{"formula": "Pb2ZrRuO6", "sg": "P4/mmm", "xc": "PBEsol", "D(E_F) [states/eV per atom]": 0.344, "electron spin polarization in an energy window around E_F [%]": -34.73, "largest atomic spin magnetic moment [Bohr magnetons]": 1.314}
{"formula": "LaAgTi2O6", "sg": "P4/mmm", "case": "+2.4% biaxial strain in the (001) plane", "xc": "PBE", "average volume per atom [Å^3/atom]": 12.3}
{"formula": "Hf", "sg": "Im-3m", "observed": "Hf (P63/mmc): volume = 22.38 Å³/atom (diffraction)", "xc": "r2SCAN", "average volume per atom [Å^3/atom]": 22.0}
{"formula": "TiSnS2Se2", "sg": "Cm", "case": "uniaxial strain ε = -3.6% along [100]", "xc": "PBE", "lattice parameter a [angstrom]": 12.26, "cell parameter along the b axis [angstrom]": 7.777, "c lattice constant [angstrom]": 7.129, "density ρ [g/cc]": 4.502, "average nearest-neighbor distance [angstrom]": 2.483, "min. S–1NN distance [angstrom]": 2.330}
{"formula": "Al3NP2", "sg": "P3m1", "xc": "SevenNet-l3i5+D3(BJ) (machine-learned potential)", "remark": "without LO-TO splitting", "maximum zone-center phonon frequency (no LO-TO splitting) [cm^-1]": 622}
{"formula": "HfSi5N8", "sg": "I-4", "xc": "PET-OMat-S (machine-learned potential)", "remark": "doubtful: the cell is unstable against strain in DFT", "stiffness matrix element C44 [GPa]": 133.8, "Poisson's ratio (Hill)": 0.368, "longitudinal sound velocity v_l (polycrystalline) [km s⁻¹]": 7.979, "transverse acoustic velocity v_T in polycrystalline form [km s⁻¹]": 3.641, "θ_D^el [K]": 554.7}
{"formula": "AuCuIn2Sn4", "sg": "P-3m1", "case": "(10-10) in-plane biaxial strain of -1.6%", "xc": "r2SCAN", "density of states within about 0.2 eV of the Fermi energy [states/eV per atom]": 0.343, "E_strained − E_unstrained [meV per atom]": 2.427, "average in-plane stress (tensile positive) [GPa]": -0.975}
{"formula": "ordered In0.25Ga0.75P", "sg": "P3m1", "xc": "PBE", "formation enthalpy [eV per atom]": -0.34}
{"formula": "TaW6Mo", "sg": "P2/m", "xc": "WC", "density of states within about 0.2 eV of the Fermi energy [states/eV per atom]": 0.430}
{"formula": "BaSrTi2O6", "sg": "Pmm2", "case": "uniaxial strain ε = +1.5% along [100]", "xc": "PBEsol", "average volume per atom [Å^3/atom]": 12.4}
{"formula": "WSSe", "sg": "P3m1", "case": "+2.4% biaxial strain in the (0001) plane, other dimensions held", "xc": "PBE+D3(BJ)", "electron effective mass m* [mₑ]": 0.42}
{"formula": "cassiterite (SnO2)", "case": "(001) in-plane biaxial strain of +2%", "xc": "PBE", "strain component in the direction normal to (001) [%]": -1.247}